According to GGA-PBE, InAlO3 in R-3c, no. 167 has a mean atomic volume of 10.3 Å³/atom.
At the PBE+D3(BJ) level, Al2TeSe in R3m shows a mean atomic volume of 27.4 Å³/atom.
According to CHGNet 0.3.0 (machine-learned potential), HfZrTi2Ge4Si4 in C2, no. 5 (under uniaxial strain of +1.2% in the [100] direction) has a mean atomic volume of 16.5 Å³/atom.
According to GGA-PBEsol, MnFeNi2 in Imm2 (-0.5% biaxial strain in the (100) plane) has a mean atomic volume of 10.6 Å³/atom.
In experiments on unstrained SiO2 (P3221), the volume is 12.57 Å³/atom (diffraction). According to GGA-PBE, alpha-quartz SiO2 in P3221, no. 154 (+2% (0001) biaxial strain) has a mean atomic volume of 13.9 Å³/atom.
According to PET-OMAD-S+D3(BJ) (machine-learned potential), Mg6ZnO7 in R-3m, no. 166 (under uniaxial strain of +0.8% in the [0001] direction) has a mean atomic volume of 9.2 Å³/atom.
According to r²SCAN, VFeBi in F-43m, no. 216 has a mean atomic volume of 17.0 Å³/atom.
When unstrained YTaO4 (P2/c) is measured, the volume is 12.25 Å³/atom (diffraction). According to GGA-PBE, YTaO4 in P21, no. 4 (+0.8% (001) biaxial strain) has a mean atomic volume of 12.3 Å³/atom.